Simulation summary

* wurtzite GaN [P63mc], +1% uniaxial strain along [0001]: PET-OMAD-S (machine-learned potential) volume per atom 11 A^3/atom; vs expt.: unstrained GaN (P63mc): volume 11.52 Å³/atom (diffraction)
* Mg4SnSeTe4 [R3m, No. 160]: DFT (PBEsol) volume per atom 26 A^3/atom
* NiCu [I41/amd], +0.75% biaxial strain in the (001) plane: DFT (PBE) volume per atom 11 A^3/atom
* Fe3Sn [Fm-3m, No. 225], (110)-layered antiferromagnetic order: DFT (PBEsol) volume per atom 13 A^3/atom; vs expt.: Fe3Sn (P63/mmc): volume 13.98 Å³/atom (diffraction)
* ZrAu [Pm-3m, No. 221]: DFT (PBEsol) volume per atom 19 A^3/atom
* CoAgAl [I4mm]: rev-vdW-DF2 volume per atom 14 A^3/atom
* LaLuNi2O6 [Imm2, No. 44], (110)-layered antiferromagnetic order: DFT (PBEsol) volume per atom 11 A^3/atom
* GaTiTaO6 [P42nm, No. 102], at 7.5 GPa: MACE-MPA-0 (machine-learned potential) volume per atom 11 A^3/atom
* TiVSi4 [Amm2, No. 38], ε_biax = +3.6% in the (001) plane: PET-MAD-S 1.6 (machine-learned potential) volume per atom 14 A^3/atom
* BeIn2P2S [P-6m2, No. 187]: DFT (PBE) volume per atom 23 A^3/atom
* VCoSi [Pnma, No. 62]: CHGNet 0.3.0 (machine-learned potential) volume per atom 12 A^3/atom; vs expt.: volume 12.23 Å³/atom (293 K, diffraction)
* ZrTiS4 [P-4m2, No. 115]: DFT (PBE) volume per atom 20 A^3/atom
* YAgTi2O6 [Pmn21, No. 31]: PW91 volume per atom 12 A^3/atom
* Al4Se3S [P-6m2, No. 187]: PET-MAD-S 1.6+D3(BJ) (machine-learned potential) volume per atom 24 A^3/atom
* Nb3Mo3PtAl [Pmm2, No. 25], ε_biax = -2.25% in the (100) plane: PET-MAD-S 1.6 (machine-learned potential) volume per atom 16 A^3/atom
* cubic barium titanium oxide, ε_biax = +1% in the (001) plane: WC volume per atom 13 A^3/atom; vs expt.: unstrained BaTiO3 (Pm-3m): volume 13.61 Å³/atom (diffraction)
* CSi2 [P3m1, No. 156]: DFT (PBE) volume per atom 13 A^3/atom
* Ga4SnO8 [C2/m, No. 12], ε_biax = +4.5% in the (100) plane: DFT (PBE) volume per atom 13 A^3/atom
* Pb2BiTaO6 [P4/mmm, No. 123]: DFT (PBEsol) volume per atom 15 A^3/atom
* Pt3CoGeSi3 [Pm, No. 6]: r2SCAN meta-GGA volume per atom 14 A^3/atom
* KMo3S3 [P63/m], -1% biaxial strain in the (0001) plane: PET-OMAD-S+D3(BJ) (machine-learned potential) volume per atom 18 A^3/atom
* KLaHf2O6 [Pmm2]: DFT-LDA volume per atom 13 A^3/atom
* BST 50/50 [P4/mmm, No. 123]: rigid-ion Morse (force field) volume per atom 12 A^3/atom
* YMnSi [P4/nmm, No. 129]: SevenNet-0 (machine-learned potential) volume per atom 18 A^3/atom
* Cs2InAuBr6 [Fm-3m]: DFT (PBEsol) volume per atom 32 A^3/atom
* KHgCO3F [P-6m2, No. 187]: DFT-LDA volume per atom 14 A^3/atom
* Rb2Au2I5Cl [Cm, No. 8]: DFT-LDA volume per atom 35 A^3/atom
* TaW3S7Se [P3m1, No. 156]: PBE+D3(BJ) volume per atom 18 A^3/atom
* TiMoS4 [P-6m2, No. 187]: DFT-LDA volume per atom 17 A^3/atom
* GeBi2Te4 [I-4m2, No. 119]: DFT-LDA volume per atom 32 A^3/atom; vs expt.: GeBi2Te4 (R-3m): volume 29.61 Å³/atom (diffraction)
* Re3B [Cmcm, No. 63], at 9 GPa: DFT (PBE) volume per atom 12 A^3/atom; vs expt.: Re3B (Cmcm) at ambient pressure: volume 12.21 Å³/atom (diffraction)
* IrAgCd4Al2 [R3m, No. 160]: DFT (PBE) volume per atom 20 A^3/atom